## tetragonal rubidium silver lutetium fluoride (Rb2AgLuF6) (No. 87)
DFT-r2SCAN results
cell volume per atom: 18.1 Å^3/atom

## orthorhombic platinum boride (Pt3B) (No. 17)
DFT-r2SCAN results
cell volume per atom: 13.8 Å^3/atom

## trigonal cesium bismuth cadmium iodide (CsBiCdI6) (No. 149)
r2SCAN+rVV10 results
cell volume per atom: 49.2 Å^3/atom

## orthorhombic PuClF2 (No. 63)
r2SCAN+U results
cell volume per atom: 17.6 Å^3/atom

## Gd2Tl (P63/mmc)
DFT-r2SCAN results
cell volume per atom: 29.1 Å^3/atom
experiment: volume 28.34 Å³/atom (diffraction)

## tetragonal magnesium rhodium arsenide (MgRh2As) (No. 123)
DFT-r2SCAN results
cell volume per atom: 14.3 Å^3/atom

## orthorhombic Ni-Ru-Rh compound Ni2RuRh3 (No. 70)
DFT-r2SCAN results
cell volume per atom: 12.8 Å^3/atom

## trigonal lithium thallium manganese chloride (LiTl3Mn2Cl8) (No. 164)
r2SCAN+U+rVV10 results
cell volume per atom: 27.1 Å^3/atom

## natrochalcite-type NaNi2H3S2O10
r2SCAN+U results
cell volume per atom: 9.8 Å^3/atom

## tetragonal Th-Hg compound Th2Hg (No. 140)
DFT-r2SCAN results
cell volume per atom: 29.6 Å^3/atom
experiment: volume 29.13 Å³/atom (diffraction)

## rhombohedral platinum indium germanide (PtInGe) (No. 166)
DFT-r2SCAN results
cell volume per atom: 19.9 Å^3/atom

## hexagonal yttrium monoselenide (No. 187)
DFT-r2SCAN results
cell volume per atom: 24.6 Å^3/atom
experiment: YSe (Fm-3m): volume 23.76 Å³/atom (diffraction)